DFT results

[DFT-LDA] GeSi3O8 [C2]: calculated energy band gap = 4.7 eV
[r2SCAN+D4] BiOBr [Pnma], +2.25% biaxial strain in the (001) plane: conduction-band effective mass = 0.62 m₀
[GGA-PBE] SrPbTi2O6 [P4/mmm], under an applied pressure of 3 GPa: mean atomic volume = 12 Å³/atom
[SevenNet-0 (machine-learned potential)] bixbyite In2O3: mean atomic volume = 14 Å³/atom; vs lab value: volume 12.94 Å³/atom (diffraction)
[PET-OMat-S (machine-learned potential)] In3PAs2 [Imm2]: lowest Γ-point phonon frequency excluding acoustic modes (imaginary reported as negative) = 53.81 cm-1
[r²SCAN] GeSi2C2Sn [Cm], uniaxial strain ∥ [010]: +1%: cell length a = 11.43 Å, cell length b = 3.516 Å, lattice constant c = 5.017 Å, mass per unit volume = 4.915 g cm⁻³, avg. NN distance rNN = 2.023 Å, smallest first-neighbour distance of germanium = 2.304 Å
[r²SCAN] In4P3As [Cm], biaxially strained by +0.5% in the (001) plane: mean atomic volume = 27 Å³/atom
[r²SCAN] ZrVCSi [R3m]: mean atomic volume = 14 Å³/atom